{"formula": "CsAu2Br3", "sg": "Cmcm", "xc": "rSCAN", "conduction-band effective mass [m_e]": 0.41}
{"formula": "C12H10Cl2ZnN2O4", "sg": "P-1", "xc": "vdW-DF3-opt2", "remark": "doubtful", "m_h* (harmonic average over directions) [m_e]": 1.446}
{"formula": "NbVIr10", "sg": "C2/m", "case": "on the lattice of ZrNbIr10", "xc": "PET-MAD-S 1.6 (machine-learned potential)", "G_H [GPa]": 176.9, "aggregate Young's modulus Y (VRH) [GPa]": 428.4, "Poisson's ratio from the Hill-averaged bulk and shear moduli": 0.210, "longitudinal wave speed c_L in a polycrystal [km s⁻¹]": 5.013, "transverse acoustic velocity v_T in polycrystalline form [km s⁻¹]": 3.035, "Debye temperature from elastic wave velocities [K]": 406.0}
{"formula": "Ti4RuRh", "sg": "P4/mmm", "xc": "OFR2", "E_f [eV atom⁻¹]": -0.58}
{"formula": "C13H10N4Te5", "sg": "C2", "case": "+0.75% biaxial strain in the (010) plane", "xc": "r2SCAN+D3(BJ)", "m_h* (harmonic average over directions) [m_e]": 1.194}
{"formula": "LaFe2CoC", "sg": "P4/mmm", "xc": "SevenNet-l3i5 (machine-learned potential)", "softest optical mode frequency at q = 0 (negative if unstable) [1/cm]": -83.89}
{"formula": "PdAgZnAl", "sg": "F-43m", "xc": "hybrid DFT (HSE06)", "calculated energy band gap [eV]": 0.00}
{"formula": "CuAlSnSe4", "sg": "I-4", "xc": "r2SCAN0", "calculated energy band gap [eV]": 2.63, "experiment": "CuAlSnSe4 (tetragonal): band gap 1.9 eV"}
{"formula": "V2Si", "sg": "I4/mcm", "xc": "vdW-DF-cx", "calculated energy band gap [eV]": 0.00}
{"formula": "RbReO4", "sg": "I41/a", "case": "+3% biaxial strain in the (100) plane, other dimensions held", "xc": "hybrid DFT (HSE06)", "calculated energy band gap [eV]": 5.85}
{"formula": "MnFe4Ni15", "sg": "P4/mmm", "xc": "PET-OMat-S (machine-learned potential)", "G_H [GPa]": 94.40, "aggregate Young's modulus Y (VRH) [GPa]": 238.0, "C11 [GPa]": 240.6, "C12 [GPa]": 127.2, "C13 [GPa]": 128.3, "C33 [GPa]": 240.6}
{"formula": "Ag2Sn5", "sg": "C2/m", "xc": "DFT (r2SCAN)", "volume [Å3/atom]": 24.4}
{"formula": "CuGaBr4", "sg": "I-4", "xc": "DFT (PBEsol)", "remark": "doubtful", "m_h* (harmonic average over directions) [m_e]": 1.835}
{"formula": "Mg2Hg2SSe3", "sg": "R3m", "case": "+0.75% uniaxial strain along [1-100]", "xc": "hybrid DFT (HSE06)", "calculated smallest direct gap [eV]": 0.918, "strain energy per atom [meV atom⁻¹]": -0.044, "uniaxial stress (tension positive) [GPa]": 0.347}
{"formula": "MgMnSi", "sg": "P4/nmm", "case": "+2.4% uniaxial strain along [001]", "xc": "hybrid DFT (HSE06)", "density of states within about 0.2 eV of the Fermi energy [states/eV per atom]": 0.297, "electron spin polarization in an energy window around E_F [%]": 8.46, "largest on-site spin moment [μ_B]": 3.371}
{"formula": "Cs3ScBr6", "sg": "Fm-3m", "xc": "DFT (LDA)", "volume [Å3/atom]": 39.7}
{"formula": "HfSSe", "sg": "P6_3mc", "xc": "rev-vdW-DF2", "bulk modulus [GPa]": 36}
{"formula": "β′-TaRu", "xc": "DFT (r2SCAN)", "volume [Å3/atom]": 15.8, "experiment": "volume 15.96 Å³/atom (diffraction)"}
{"formula": "C15 PuNi2", "xc": "optPBE-vdW", "volume [Å3/atom]": 15.2, "experiment": "volume 15.29 Å³/atom (diffraction)"}
{"formula": "silver iron oxide (AgFeO2)", "sg": "P6_3/mmc", "case": "spins up-up-down-down", "xc": "r2SCAN-L", "net magnetic moment μ [μ_B/atom]": 0.00}
{"formula": "AgNiI4", "sg": "C2", "xc": "hybrid DFT (HSE06)", "largest on-site spin moment [μ_B]": 1.516}
{"formula": "Ba2Bi2O5", "sg": "Ima2", "case": "-4.5% biaxial strain in the (001) plane", "xc": "hybrid DFT (HSE06)", "calculated smallest direct gap [eV]": 2.249, "strain energy per atom [meV atom⁻¹]": 37.06, "average in-plane stress (σ_xx + σ_yy)/2 (tensile > 0) [GPa]": -6.926}
{"formula": "VGaF3", "sg": "Pm-3m", "xc": "DFT (r2SCAN)", "a-axis lattice constant [angstrom]": 4.116, "crystallographic density D_x [g/cm3]": 4.231, "average nearest-neighbor distance ⟨d_NN⟩ [angstrom]": 2.228}
{"formula": "FeCoPt5", "sg": "R3m", "xc": "EAM (force field)", "remark": "without LO-TO splitting", "ω_max(Γ) [1/cm]": 245}
{"formula": "Co3AsO8", "sg": "R-3m", "case": "at 20 GPa", "xc": "r2SCAN-L", "net magnetic moment μ [μ_B/atom]": 0.17}
{"formula": "ZnSc2O", "sg": "R-3m", "xc": "DFT (PBEsol)", "volume [Å3/atom]": 14.9}
{"formula": "W2Au10Zn3Pd", "sg": "Amm2", "case": "-1.5% biaxial strain in the (001) plane", "xc": "BEEF-vdW", "calculated energy band gap [eV]": 0.00}
{"formula": "NaScTi2O6", "sg": "R3", "case": "on the lattice of NaScPb2O6", "xc": "DFT (PBEsol)", "remark": "doubtful", "m_h* (harmonic average over directions) [m_e]": 7.578}
{"formula": "Cd3Zn3S2Te4", "sg": "P3m1", "xc": "DFT (LDA)", "volume [Å3/atom]": 26.6}
{"formula": "Y2MnZrS6", "sg": "R3", "case": "spins 120° spiral", "xc": "DFT (LDA)", "net magnetic moment μ [μ_B/atom]": 0.00}
{"formula": "SrPtSn2Ge", "sg": "I4mm", "xc": "DFT (PBEsol)", "C33 [GPa]": 117.6, "C44 [GPa]": 31.60, "Poisson's ratio from the Hill-averaged bulk and shear moduli": 0.325, "longitudinal wave speed c_L in a polycrystal [km s⁻¹]": 3.739, "transverse acoustic velocity v_T in polycrystalline form [km s⁻¹]": 1.905, "Debye temperature from elastic wave velocities [K]": 221.2}
{"formula": "Au4NiGa", "sg": "Cmmm", "xc": "DFT (PBEsol)", "bulk modulus [GPa]": 167}